Computed values

## SnCuS2 (space group Pmna)
r2SCAN+SOC results
volume: 20 Å³/atom

## Sc2H2IBr3 (space group P3m1)
PET-MAD-S 1.6+D3(BJ) (machine-learned potential) results
bulk modulus: 35 GPa

## Sn3Ge2Pb7 (space group Cm)
DFT-r2SCAN results
mean distance from the Pb site to its 4 nearest neighbours: 2.922 Å

## SnO2 (space group P1)
DFT-HSE06 results
computed smallest direct gap: 4.089 eV
observed: SnO2 (P42/mnm): band gap 3.6 eV (bulk)

## ScGe2SbS5 (space group Cm)
optPBE-vdW results
volume: 24 Å³/atom

## ordered Cd0.4Zn0.6Te (space group I-4m2)
DFT-r2SCAN results
lowest optical phonon at the zone centre (negative if imaginary): 32.40 cm⁻¹
mean electronic relative permittivity: 7.770
long-wavelength refractive index (mean over directions): 2.787

## NbAs (space group I41md), +1.2% (100) biaxial strain
HISS+SOC results
computed band gap: 0.0 eV
observed: unstrained NbAs (I41md): band gap 0 eV (a metal, no gap)

## NbVF6 (space group I4/mmm), +3% (001) biaxial strain
MACE-MPA-0 (machine-learned potential) results
highest zone-centre vibration of the computed cell: 516.9 cm⁻¹
energy relative to the unstrained cell: 18.27 meV/atom
mean in-plane stress, positive in tension: 5.113 GPa

## KAu2PSe4 (space group I222), under an applied pressure of 3 GPa
BEEF-vdW results
volume: 26 Å³/atom

## ordered InTe0.5Se0.5 (space group Cm)
r2SCAN+D3(BJ) results
remark: doubtful: it relaxed to a cell whose proportions differ from the given one's by over 8%
volume: 30 Å³/atom

## Nb2V4N3 (space group C2)
DFT (LDA) results
remark: doubtful: it includes the strain energy of another functional's geometry
energy of formation: -1.2 eV/atom

## CaMnCr4Se8 (space group F-43m), -1% [111] uniaxial strain
HLE16 results
largest spin moment on one atom: 4.520 μB

## BaHfP2 (space group R-3m)
r2SCAN+SOC results
density of states within about 0.2 eV of the Fermi level: 0.126 states/eV per atom

## BeMgGeTe4 (space group I-4)
DFT-r2SCAN results
hole mass (harmonic mean over directions): 0.331 m_e

## InGaAlN3 (space group Cm)
PET-OMAD-S+D3(BJ) (machine-learned potential) results
remark: without LO-TO splitting
top optical phonon: 703 cm-1

## Ca2MnNi2 (space group C2/m)
DFT-PBEsol results
transverse speed of sound in a polycrystal: 2.773 km/s
elastic Debye temperature: 347.2 K